Calculated properties

Q: What does LDA give for MgZnGe2As4 (space group I-4, #82)?
A: The incompressibility is 67 GPa.

Task: estimate the PBEsol result for NiIn2 (space group Fm-3m).
Answer: incompressibility 93 GPa

Task: estimate the PBEsol result for ZrAuIn2 (space group P4/mmm, #123).
Answer: incompressibility 112 GPa

Task: estimate the PBEsol result for RhIn2 (space group P4/mmm, #123).
Answer: incompressibility 111 GPa

Task: estimate the HSE06+D3(BJ) result for LaLu2F3At6 (space group Cm).
Answer: incompressibility 34 GPa

Task: estimate the PET-OMAD-S (machine-learned potential) result for WC-type MoN (space group P-6m2, #187).
Answer: incompressibility 326 GPa
Experiment gives MoN (P63mc) a bulk modulus of 360 GPa (polycrystal, ultrasonic velocities).

Q: What does PBEsol give for ScVO4 (space group Cmcm, #63)?
A: The incompressibility is 87 GPa.
In the lab, ScVO4 (zircon, I41/amd) shows a bulk modulus of 178 GPa (300 K, high-pressure powder XRD).

Task: estimate the PBEsol result for NbCr3C4 (space group Pm-3m, #221).
Answer: incompressibility 250 GPa

Task: estimate the LDA result for KSiH3 (space group P21/m, #11).
Answer: incompressibility 18 GPa

Q: What does SevenNet-l3i5 (machine-learned potential) give for MnInAl (space group P42/mmc) (remark: not the ground state)?
A: The incompressibility is 83 GPa.

Task: estimate the PBEsol result for ScPtP (space group P-6m2, #187).
Answer: incompressibility 145 GPa

Task: estimate the PET-OMAD-S (machine-learned potential) result for CsKRb2Mg4Sb4 (space group I4mm).
Answer: incompressibility 21 GPa

Q: What does PBEsol give for In2Al2NSb3 (space group Pmm2, #25)?
A: The incompressibility is 56 GPa.

Task: estimate the PET-OMAD-S (machine-learned potential) result for PdIn (space group R-3m, #166).
Answer: incompressibility 126 GPa

Task: estimate the PET-OMAD-S (machine-learned potential) result for Cu3Te2 (space group P-3m1, #164).
Answer: incompressibility 75 GPa

Q: What does PBEsol give for LiLuC2O6 (space group R-3, #148)?
A: The incompressibility is 61 GPa.